Within revPBE, InBSb2 (P3m1) is found to have a density of states within about 0.2 eV of the Fermi level of 0.241 states/eV per atom and a mean Fermi velocity of 4.791 10⁵ m/s.
Within PW91, TiSi (Cmmm) (+3% equibiaxial strain in (001)) is found to have a density of states within about 0.2 eV of the Fermi level of 0.645 states/eV per atom.
Zn3GeO4 (Cm) (in the unit cell of Sn3GeO4) was studied in rev-vdW-DF2 (remark: doubtful), where its density of states within about 0.2 eV of the Fermi level equals 0.081 states/eV per atom.
Within DFT-PBEsol, L12 Al3Li is found to have a density of states within about 0.2 eV of the Fermi level of 0.321 states/eV per atom, a mean Fermi velocity of 11.58 10⁵ m/s, a Drude plasma energy (mean over directions) of 8.694 eV and a resistivity times mean free path, ρλ (mean over directions) of 8.071 10⁻¹⁶ Ω m².
NbSSe (R3m) was studied in DFT-PBE, where its density of states within about 0.2 eV of the Fermi level equals 0.886 states/eV per atom and its mean Fermi velocity equals 2.331 10⁵ m/s.
In the lab, unstrained Sn2Co3S2 (rhombohedral shandite-type kagome, R-3m) shows an ordered moment of 0.269 μB (for Co, 2 K, neutron powder diffraction). shandite Sn2Co3S2 (-2% equibiaxial strain in (11-20)) was studied in DFT-PBEsol, where its density of states within about 0.2 eV of the Fermi level equals 0.476 states/eV per atom, its spin polarisation near the Fermi level equals 31.58 %, its largest spin moment on one atom equals 0.342 μB, its energy relative to the unstrained cell equals 9.370 meV/atom and its mean in-plane stress, positive in tension equals -4.951 GPa.
Ru6NbAl (P4/mmm) (+3.6% equibiaxial strain in (001)) was studied in DFT-PBEsol, where its density of states within about 0.2 eV of the Fermi level equals 1.417 states/eV per atom, its energy relative to the unstrained cell equals 28.12 meV/atom and its mean in-plane stress, positive in tension equals 7.493 GPa.
Within PBE+D4, LiSbCl2I2 (P3m1) (3 GPa) is found to have a density of states within about 0.2 eV of the Fermi level of 0.629 states/eV per atom.
InCu (R-3m) was studied in DFT-PBEsol, where its density of states within about 0.2 eV of the Fermi level equals 0.408 states/eV per atom, its mean Fermi velocity equals 10.93 10⁵ m/s and its energy relative to the P4/mmm structure equals 48.51 meV/atom.
Within DFT-r2SCAN, ordered Ta0.5Nb0.5WCN (Pmm2) (+4.5% biaxial (001) strain at constant perpendicular cell length) is found to have a density of states within about 0.2 eV of the Fermi level of 0.066 states/eV per atom, an energy relative to the unstrained cell of 113.8 meV/atom and a mean in-plane stress, positive in tension of 34.53 GPa.
Within DFT-PBE, MoW2Zr (P2/m) (applied [001]–[010] shear of +4.5%) is found to have a density of states within about 0.2 eV of the Fermi level of 0.796 states/eV per atom, a mean Fermi velocity of 4.855 10⁵ m/s, an energy relative to the unstrained cell of 8.352 meV/atom and a shear stress of 3.427 GPa.
PbGe3 (R3m) was studied in DFT-PBE, where its density of states within about 0.2 eV of the Fermi level equals 0.160 states/eV per atom and its mean Fermi velocity equals 6.126 10⁵ m/s.
Within PBE+D3(BJ), BaTl2 (P6/mmm) (remark: doubtful: it relaxed to a cell whose proportions differ from the given one's by over 8%) is found to have a density of states within about 0.2 eV of the Fermi level of 0.806 states/eV per atom and a mean Fermi velocity of 5.630 10⁵ m/s.
Mo2WC3 (P-6m2) (uniaxial strain ∥ [1-100]: -1%) was studied in optB88-vdW, where its density of states within about 0.2 eV of the Fermi level equals 0.198 states/eV per atom.
An isolated sheet of GaAs was studied in DFT-PBEsol (remark: doubtful), where its density of states within about 0.2 eV of the Fermi level equals 0.066 states/eV per atom.
Within optB88-vdW, NiPtFe6 (P4/mmm) (+2% biaxial (001) strain at constant perpendicular cell length) is found to have a density of states within about 0.2 eV of the Fermi level of 0.953 states/eV per atom, a spin polarisation near the Fermi level of -65.50 % and a largest spin moment on one atom of 2.725 μB.
Within DFT-r2SCAN, Pb3GeSn2 (Imm2) (+3% equibiaxial strain in (010)) is found to have a density of states within about 0.2 eV of the Fermi level of 0.190 states/eV per atom and a mean in-plane stress, positive in tension of 2.034 GPa.
Within SCAN, Ni2PtTiSi4 (Pm) (in the unit cell of ZrPtNi2Si4) is found to have a density of states within about 0.2 eV of the Fermi level of 0.448 states/eV per atom.
Within DFT-r2SCAN, SrCaNb2O6 (P4/mmm) is found to have a density of states within about 0.2 eV of the Fermi level of 0.236 states/eV per atom.
Within DFT-r2SCAN, Ti4CN (I-4m2) is found to have a density of states within about 0.2 eV of the Fermi level of 0.471 states/eV per atom.
Within DFT-PBEsol, AlB2-type Ni2Th is found to have a density of states within about 0.2 eV of the Fermi level of 1.095 states/eV per atom and a mean Fermi velocity of 2.944 10⁵ m/s.
Within revTPSS, ordered In0.5Ga0.5P0.5Sb0.5 (R3m) is found to have a density of states within about 0.2 eV of the Fermi level of 0.149 states/eV per atom.
Within SCAN, TiLa3O6 (P-62m) is found to have a density of states within about 0.2 eV of the Fermi level of 0.398 states/eV per atom, a spin polarisation near the Fermi level of 80.25 % and a largest spin moment on one atom of 0.505 μB.
Within DFT-PBEsol, ordered Cd0.8Zn0.2O (I4/mmm) (remark: doubtful) is found to have a density of states within about 0.2 eV of the Fermi level of 0.054 states/eV per atom.